DFT results

At the HSEsol level, Li2Cd4BeSe6 (space group I-4) shows a net magnetization of 0.0 μB/atom.

According to r2SCAN+U, CaTiP2O6 (space group P1) has a theoretical minimum direct energy gap of 1.23 eV.

At the r2SCAN linear response level, BiOsO4 (space group Cmcm) shows a spin-wave bandwidth (linear response) of 396 meV, a θCW (linear response) of -649 K, a spin-wave velocity (linear response) of 119.4 km s⁻¹ and a mean-field T_N from linear-response exchange constants of 1216 K.

At the r²SCAN level, Ba3(BO3)2 (space group R-3c) shows a net magnetization of 0.0 μB/atom.

According to r2SCAN+rVV10, Li2HgSiTe4 (space group I-42m) has a bulk modulus K of 31 GPa.

According to r²SCAN, B6Se (space group R-3m) has a V/N of 10 Å³ per atom.

At the r²SCAN level, MnCoAl2 (space group P4_2/mmc) shows a V/N of 12 Å³ per atom.

According to r²SCAN, Ga3Al2N5 (space group C2) has a ΔHf of -1.0 eV per atom.

According to r²SCAN, Ti3Si (space group Pm-3n) has an elastic shear modulus of 66 GPa and a Young's modulus of elasticity of 169 GPa.

According to r²SCAN, Mg3Sc2N4 (space group P-3m1) has a theoretical minimum direct energy gap of 1.74 eV.

According to r²SCAN, scheelite-type CaSeO4 has a high-frequency relative permittivity of 3.11, a lowest optical phonon frequency at Γ of 150 1/cm and a max. Gamma-point phonon frequency (incl. LO/TO splitting) of 930 1/cm.

At the r2SCAN+U level, Mg4Ni2SiO8 (space group I4/mmm) shows a bulk modulus K of 170 GPa.

According to r²SCAN, the (20-23) surface of V3W2B4C3 (space group P-6m2) has an E_surf of 3.3 J m-2.

At the r2SCAN+U level, NbVSiO5 (space group C2/c) shows a net magnetization of 0.2 μB/atom.

At the r²SCAN level, calcite-type AlBO3 (space group R-3c) shows a crystallographic density Dx of 3.60 g/cc, a formation energy ΔEcp relative to the most competing phases of 1 meV per atom and an E_coh per atom of 6.62 eV per atom.

According to r²SCAN, Zn2RhIr3S8 (space group P-43m) has an elastic shear modulus of 54 GPa and a Young's modulus of elasticity of 140 GPa.

At the r²SCAN level, InAlO (space group Pm) shows a ΔHf of -1.8 eV per atom.

Experiment gives Ag2TiO3 (C2/c) a volume of 13.18 Å³/atom (diffraction). According to r²SCAN, Ag2TiO3 (space group Cmc2_1) has a V/N of 15 Å³ per atom.

According to r2SCAN+rVV10, SiO(NO3)2 (space group Fmmm) has a ΔHf of -0.9 eV per atom.

At the r²SCAN level, AgMg2(PO4)2 (space group P-1) shows a crystallographic density Dx of 3.78 g/cc, a formation energy ΔEcp relative to the most competing phases of 10 meV per atom and an E_coh per atom of 5.13 eV per atom.

According to r2SCAN+DMFT at 600 K with a fixed double counting, Co6Rh4Pd9Sn (space group P4/mmm) (double counting: fixed, bands: r2scan, kelvin: 600) has a percentage of magnetic-ion-derived states at the poorer edge of the DMFT gap Eg, reported as 0 if Eg is zero or set by a wide band of 0.00 %.

At the r2SCAN+rVV10 level, RbPbCl3 (space group Cmcm) shows a crystallographic density Dx of 4.27 g/cc, a formation energy ΔEcp relative to the most competing phases of 21 meV per atom and an E_coh per atom of 3.37 eV per atom.

According to r2SCAN+U+rVV10, Fe(AsF6)2F (space group Pnma) has a V/N of 13 Å³ per atom.

According to r2SCAN+U, Cu2MnTiO6 (space group P1) has a V/N of 10 Å³ per atom.